Q: What does DFT (PBEsol) give for tetragonal Y₂SeO₆ [I-42m]?
A: The calculated band gap is 3.71 eV.

Q: What does r2SCAN meta-GGA give for rhombohedral BiLa₂SbO₆ [R3] (on the lattice of Y2BiSbO6)?
A: The calculated band gap is 3.21 eV.

Task: estimate the HSE06 hybrid DFT result for trigonal Al₂Ga₂NP₃ [P3m1].
Answer: calculated band gap 0.92 eV

Q: What does HSE12s give for tetragonal Ru₄YSi₆ [I-42m]?
A: The calculated band gap is 0.00 eV.

Q: What does HSE06 hybrid DFT give for Ag2ZnGeSe2Te2 [P1]?
A: The calculated band gap is 0.00 eV.

Q: What does HSE06 hybrid DFT give for triclinic C₁₀CdMn₂O₁₀ [P-1]?
A: The calculated band gap is 3.94 eV.

Q: What does HSE06 hybrid DFT give for a sheet of Cd2SeTe?
A: The calculated band gap is 0.00 eV.

Task: estimate the HSE06 hybrid DFT result for monoclinic In₂AgNi [P2₁/m] (on the lattice of NiAgSn2).
Answer: calculated band gap 0.00 eV

Q: What does DFT (PBEsol) give for Cu3AgO4 [Fmmm]?
A: The calculated band gap is 0.00 eV.

Task: estimate the r2SCAN meta-GGA result for rhombohedral CdPd₃Mg₄ [R-3m].
Answer: calculated band gap 0.00 eV

Q: What does DFT (PBEsol) give for monoclinic Cd₂SrK₂Te₄ [C2/m]?
A: The calculated band gap is 1.24 eV.

Q: What does rSCAN give for monoclinic In₂LiSe₃I [Cm]?
A: The calculated band gap is 1.76 eV.

Q: What does DFT (PBEsol) give for monoclinic SnHfGe₂O₈ [C2/m]?
A: The calculated band gap is 1.81 eV.

Task: estimate the HSE06 hybrid DFT result for trigonal RhNiKCl₆ [P-31c].
Answer: calculated band gap 3.70 eV

In experiments on SrTe (Fm-3m) at ambient pressure, the smallest direct gap is 3.6 eV (optical spectroscopy).
Q: What does TPSS give for CsCl-type strontium monotelluride (at 1 GPa)?
A: The calculated band gap is 0.47 eV.

Task: estimate the N12-SX result for SnZnHf2O6 [R3].
Answer: calculated band gap 4.02 eV

Q: What does SCAN give for hexagonal Rh₅Ca [P6/mmm]?
A: The calculated band gap is 0.00 eV.

Q: What does AM05 give for monoclinic AlIn₂PAs₂ [Pm] (-1% uniaxial strain along [001])?
A: The calculated band gap is 0.59 eV.

Task: estimate the HSE06 hybrid DFT result for tetragonal W₅CoTa₄ [P4/mmm] (on the lattice of Ta4NbW5).
Answer: calculated band gap 0.00 eV

Q: What does HSE06 hybrid DFT give for orthorhombic ordered CuIn₀.₅Al₀.₅Se₂ [Aem2]?
A: The calculated band gap is 0.70 eV.

Q: What does HSE06+D3(BJ) give for rhombohedral molybdenum(IV) oxide [R3m]?
A: The calculated band gap is 1.13 eV.

Q: What does HSE03 give for tetragonal AuAg₂SbTe₄ [I-42m]?
A: The calculated band gap is 0.00 eV.

Q: What does GW (G0W0 from PBE) give for ZrSiS4 [I41/amd] (remark: doubtful: the result may have an error that comes from the set-up or the analysis)?
A: The calculated band gap is 2.11 eV.

Task: estimate the HSE06 hybrid DFT result for Cs2NaMnH6 [P-3m1] (spins parallel).
Answer: calculated band gap 2.51 eV

Q: What does OFR2 give for trigonal PtFe₂Mn₃ [P3m1] (remark: not the ground state)?
A: The calculated band gap is 0.00 eV.

Task: estimate the DFT (PBEsol) result for monoclinic Ti₂ZrGeO₈ [Cm] (at 2.5 GPa).
Answer: calculated band gap 2.62 eV

Task: estimate the SCAN result for PbMn2F6 [P-31m].
Answer: calculated band gap 2.64 eV

Task: estimate the DFT (PBEsol) result for monoclinic Lu₆O₃N₂ [C2/m].
Answer: calculated band gap 0.00 eV

Task: estimate the mBEEF result for AgInSn [C2/m] (+1% uniaxial strain along [001]).
Answer: calculated band gap 0.00 eV

Q: What does HSE06 hybrid DFT give for tetragonal ordered In₀.₂Al₀.₈P₀.₈As₀.₂ [I-4] (on the lattice of GaAl4P4As)?
A: The calculated band gap is 2.25 eV.

Q: What does mBJ give for monoclinic C₇H₁₀O₅ [P2₁] (at 1 GPa)?
A: The calculated band gap is 6.44 eV.

Task: estimate the HISS result for monoclinic Cr₅Sc [C2/m].
Answer: calculated band gap 0.00 eV